We ran DFT-r2SCAN on the neutral point defect Al_Sb in InAlAsSb [R3m] (28-atom supercell, referenced to the pure elements) (remark: doubtful: it includes the strain energy of another functional's geometry) and found that its E_form is 2.77 eV. When the (11-20) surface plane of PdSe [P6_3/mmc] (film thickness 7.6 Å) is calculated with AM05 (remark: doubtful: it includes the strain energy of another functional's geometry), the E_surf is 0.51 J m-2. We ran DFT-PBE on a (001) film of Fe4Ni (≈7-Å-thick layer) and found that its a is 2.866 Å and its mean distance to the closest neighbouring atom is 2.440 Å. We ran SevenNet-l3i5 (machine-learned potential) on the point defect F_O (site 1 of 2) in YScO3 [R32] (on 1 of 18 sublattice sites) and found that its substitution energy E_sub is 0.56 eV. We ran DFT-PBE on the point defect Hf_Zr in Zr2CN [R-3m] (12.5% Hf-doped) and found that its DOS within ~0.4 eV of E_F is 0.255 states/eV per atom. We ran DFT-PBE on NaAu2 [Fd-3m] and found that its a is 7.936 Å. Experimentally, it has a = 7.85 Å (diffraction). When a sheet of β-TeO2 [Pbca] (1 layer thick) is calculated with PBE+D3(BJ), the CBM depth below vacuum is 3.41 eV. When the (010) surface plane of Ag2Ni3Sn2 [Cm] (film thickness 4.0 Å) is calculated with DFT-PBEsol, the DOS within ~0.2 eV of E_F is 0.904 states/eV per atom. When Ga5AlN6 [P3m1] is calculated with HSE03, the calculated largest gap near E_F is 3.246 eV and the calculated gap between the highest occupied and lowest unoccupied levels is 3.246 eV. We ran PET-MAD-S 1.6 (machine-learned potential) on ZnCdC2O6 [R-3] and found that its ΔH_mix relative to CdCO3 (R-3c) and ZnCO3 (R-3c) is -1.738 meV per atom. We ran PBE0@PBE on CdPb3O4 [P4mm] and found that its calculated E_g (direct) is 3.286 eV. We ran MEAM (force field) on the (100) surface of MnFeNi2 [I-4m2] (7.0 Å film) (remark: not the ground state) and found that its E_surf is 2.03 J m-2. When the neutral point defect Cr_Zr in HfZrCrN3 [P3m1] (supercell of 24 atoms) is calculated with DFT (LDA), the DOS within ~0.4 eV of E_F is 0.387 states/eV per atom, the spin polarization ratio near the Fermi energy is 5.61 %, the net μ_spin per cell is 11.22 μB and the largest on-site spin moment is 2.465 μB. We ran SevenNet-l3i5 (machine-learned potential) on TlInP2 [R3m] and found that its ΔE_f is 0.00 eV/atom. We ran DFT-r2SCAN on ordered Si0.75Ge0.25 [P-4m2] and found that its ρ is 3.127 g/cm³, its mean distance to the closest neighbouring atom is 2.374 Å, its mean separation ⟨d⟩ between silicon and its 4 closest neighbors is 2.377 Å and its mean separation ⟨d⟩ between germanium and its 4 closest neighbors is 2.399 Å. When the (11-20) surface plane of ZrNbN2 [P-6m2] (film thickness 6.1 Å) is calculated with DFT-r2SCAN, the E_surf is 2.45 J m-2. We ran DFT-r2SCAN on ordered Sc0.5In0.5N [Cm] and found that its hole effective mass (harmonic mean over directions) is 0.765 m₀. When WMoGe2Si2 [C2/m] is calculated with DFT-PBE, the shortest interatomic distance is 2.643 Å. We ran DFT-PBE on Bi substituting for Zr in Mg2Zr3O8 [P63mc] (1 in 6) and found that its substitution energy E_sub is 7.83 eV. When Ga5AlPN2As3 [Pm] is calculated with PET-MAD-S 1.6 (machine-learned potential), the v_L (polycrystal) is 5.626 km s⁻¹, the polycrystalline transverse sound velocity is 3.210 km s⁻¹ and the Θ_D (elastic) is 404.3 K. We ran DFT-PBE on the (11-20) surface plane of PdAg3 [P-6m2] (film thickness 4.2 Å) (remark: doubtful) and found that its DOS within ~0.2 eV of E_F is 0.498 states/eV per atom. When a (110) film of RuTi (around 9 angstroms thick, outermost ruthenium swapped out for nickel) is calculated with DFT (LDA), the electron work function is 4.25 eV. We ran revPBE on a (100) film of ordered GaP0.5As0.5 (thickness ≈ 8 Å, indexed as {11-20} in the underlying hexagonal cell, N substituted for the outermost As) and found that its ionization potential (IP) is 5.30 eV. When the neutral point defect Vac_Al (5-fold site) in AlBN2 [Cm] (32-atom supercell, -0.5% in-plane biaxial strain, (001)-oriented in the ordered crystal's frame) is calculated with RPBE, the net μ_spin per cell is 1 μB and the largest on-site spin moment is 0.650 μB. When CuAu-ordered GaSb0.5As0.5 [P-4m2] is calculated with DFT-PBE, the largest normal-mode wavenumber at the simulation cell's Brillouin-zone center is 227.2 cm-1 and the ΔH_mix relative to GaAs (F-43m) and GaSb (F-43m) is 30.80 meV per atom. When the (11-20) surface plane of NaYS2 [R-3m] (film thickness 4.0 Å) is calculated with optB88-vdW (remark: doubtful: it includes the strain energy of another functional's geometry), the E_surf is 0.84 J m-2. We ran DFT-PBEsol on CaMgSi [P-6m2] and found that its DOS within ~0.2 eV of E_F is 0.487 states/eV per atom and its Fermi-surface average of v_F is 5.847 10⁵ m/s. When O substituting for P in a sheet of BP (1 in 16) is calculated with DFT-r2SCAN (remark: doubtful), the net μ_spin per cell is 1 μB. We ran DFT-PBE on ordered Si0.375Ge0.625 [P-42m] (biaxially strained by -1% in the (001) plane) and found that its a is 5.593 Å and its lattice parameter c is 5.688 Å. When Cu substituting for Ir in Ru5Ir [R32] (1 in 4) is calculated with DFT-r2SCAN, the DOS within ~0.4 eV of E_F is 0.845 states/eV per atom. We ran DFT-PBEsol on the (010) surface plane of ordered In0.25Al0.75N [Cm] (film thickness 6.4 Å) and found that its mean distance to the closest neighbouring atom is 1.863 Å, its separation of the film's two opposite outermost atomic planes is 5.120 Å and its shortest interatomic distance is 1.798 Å. When the (100) surface plane of Mg3Zn2HgO6 [C2] (film thickness 9.8 Å) is calculated with PBE+U+D3(BJ), the E_surf is 1.33 J m-2.